{"compound": "TlSe", "space_group": "Pm-3m", "expt.": "TlSe (I4/mcm): volume 28.02 Å³/atom (diffraction)", "method": "LDA", "average volume per atom [Å^3/atom]": 23}
{"compound": "YAl3Ga2N6", "space_group": "P3m1", "method": "MACE-MPA-0 (machine-learned potential)", "average volume per atom [Å^3/atom]": 10}
{"compound": "CdPbO2", "space_group": "P4mm", "system": "at 1.5 GPa", "method": "rev-vdW-DF2", "average volume per atom [Å^3/atom]": 17}
{"compound": "Hf5Ga3", "space_group": "P63/mcm", "system": "-1.2% (0001) biaxial strain", "expt.": "unstrained Hf5Ga3 (P63/mcm): volume 19.48 Å³/atom (diffraction)", "method": "PBEsol", "average volume per atom [Å^3/atom]": 19}
{"compound": "HfNiGe2", "space_group": "Pmmn", "method": "WC", "average volume per atom [Å^3/atom]": 15}
{"compound": "LiPSe2", "space_group": "Cm", "method": "PET-MAD-S 1.6 (machine-learned potential)", "average volume per atom [Å^3/atom]": 21}
{"compound": "Ba2ZrTiO6", "space_group": "P4/mmm", "system": "at 12 GPa", "method": "CHGNet 0.3.0+D3(BJ) (machine-learned potential)", "average volume per atom [Å^3/atom]": 13}
{"compound": "SnSi4C3Ge2", "space_group": "I-4m2", "method": "PBE", "average volume per atom [Å^3/atom]": 16}
{"compound": "Y2InN3", "space_group": "Immm", "method": "PBEsol", "average volume per atom [Å^3/atom]": 14}
{"compound": "HfGeSi4N8", "space_group": "I-4", "system": "-3% (001) biaxial strain", "method": "PBE", "average volume per atom [Å^3/atom]": 11}
{"compound": "HfTi2V2N5", "space_group": "R3m", "system": "-1.6% (0001) biaxial strain", "method": "SevenNet-l3i5 (machine-learned potential)", "average volume per atom [Å^3/atom]": 10}
{"compound": "In3GaTe2S2", "space_group": "P3m1", "method": "PBE+D3(BJ)", "average volume per atom [Å^3/atom]": 29}